DFT results

Sr2RhNi3Sb4 (strontium rhodium nickel antimonide) (C222), Cu_{Ni} defect (4-fold site), 1 of 9 replaced
functional: DFT (r2SCAN)
remark: doubtful: the k-mesh, or the interpolation on it, may be too coarse
lattice constant a: 6.423 Å
lattice constant b: 6.440 Å

CoAlSi (F-43m), Ir substituting for Co, 1 in 8
functional: DFT (r2SCAN)
lattice constant a: 5.492 Å
mean distance from the doped site to its 8 nearest neighbours: 2.481 Å
change in volume per atom: 2.129 %

V2TaMoS8 (vanadium tantalum molybdenum sulfide) (P-6m2), Cl_{S} defect (site 4 of 4), 1 of 24 replaced
functional: rVV10
lattice constant a: 3.251 Å
lattice constant c: 24.44 Å
mean distance from the doped site to its 3 nearest neighbours: 2.554 Å
change in volume per atom: -0.175 %

AgBiOS (P4/nmm)
functional: HSE06+D3
lattice constant a: 3.920 Å
lattice constant c: 9.061 Å
density: 8.704 g/cm³
mean distance to the nearest neighbour: 2.489 Å
mean distance from Bi to its 4 nearest neighbours: 2.317 Å
lab value: a = 3.913, c = 9.228 Å (tetragonal ZrSiCuAs type, powder XRD)

Rh-Pd-In compound RhPdIn2 (P4/mmm), Cd_{In} defect, 1 of 16 replaced
functional: DFT (r2SCAN)
lattice constant a: 3.123 Å
lattice constant c: 6.945 Å
mean distance from the doped site to its 14 nearest neighbours: 3.000 Å
change in volume per atom: -0.144 %

La2Pt6PdB (lanthanum platinum palladium boride) (R-3m)
functional: DFT (r2SCAN)
lattice constant a: 5.613 Å
lattice constant c: 20.63 Å

Mn-Fe-Pt-Ni compound Mn3Fe3PtNi (P4mm)
functional: DFT (PBEsol)
remark: doubtful
lattice constant a: 3.540 Å
lattice constant c: 7.114 Å

CdSbP (C2), Te_{Sb} defect, 1 of 8 replaced
functional: DFT (r2SCAN)
lattice constant a: 4.868 Å
lattice constant b: 11.51 Å
lattice constant c: 6.257 Å
mean distance from the doped site to its 4 nearest neighbours: 2.896 Å
change in volume per atom: 0.754 %

Zr4TiC5 (zirconium titanium carbide) (C2/m)
functional: DFT (r2SCAN)
lattice constant a: 5.691 Å
lattice constant b: 3.286 Å
lattice constant c: 13.50 Å

PbCdS2 (lead cadmium sulfide) (P1), Zn_{Cd} defect (site 3 of 3), 1 of 6 replaced
functional: DFT (PBEsol)
lattice constant a: 3.974 Å
lattice constant b: 6.873 Å
lattice constant c: 10.52 Å
mean distance from the doped site to its 6 nearest neighbours: 2.603 Å
change in volume per atom: -1.547 %

aluminum (Al) (I4/mmm), Ir_{Al} defect, doped with 3.12% iridium
functional: DFT (PBEsol)
lattice constant a: 2.820 Å
lattice constant c: 3.989 Å
mean distance from the doped site to its 12 nearest neighbours: 2.763 Å
change in volume per atom: -1.898 %

Sr-La-Ag compound SrLa4Ag5, thin film exposing the (110) face, slab thickness of about 8 Å
functional: DFT (PBEsol)
lattice constant a: 5.344 Å
lattice constant b: 18.82 Å
mean distance to the nearest neighbour: 3.144 Å
height between the outermost atoms: 5.553 Å